First-principles data

Crystal & Symmetry & System & Method & Calculated min. direct gap [eV] & measured \\
\hline
C$_{10}$H$_{8}$Br$_{2}$Cl$_{2}$Sb$_{2}$Pt & P$\bar{1}$ & - & r2SCAN & 0.440 & - \\
Ba2BiTaO6 & C2/m & - & LDA & 2.438 & Ba2BiTaO6 (R-3): band gap 3.2 eV (film, 40 nm, optical absorption) \\
AuIn$_{3}$P$_{2}$Te$_{2}$ & P$\bar{4}$m2 & - & HSE06 & 0.169 & - \\
SiBr$_{4}$ & I$\bar{4}$3m & under 1 GPa pressure & r2SCAN & 4.394 & - \\